ZrSe2 (space group No. 29), (100) slab, 13.3 Å thick layer by HSE06@PBE → electron affinity 2.82 eV; vs measured: ZrSe2 (P-3m1): electron affinity 5.02 eV ((001) face, photoemission threshold minus known band gap)
Cu2ThP2 (space group No. 164), (11-20) slab, 5.9 Å thick layer by GGA-PBEsol → electron affinity 3.67 eV
Ga3In3S2Te4 (space group No. 8), free-standing 2D crystal, 3 monolayers by LDA → electron affinity 4.24 eV
Na2K3RbAs2 (space group No. 156), (11-20) slab, 8.0 Å thick layer by HSE06 → electron affinity 2.30 eV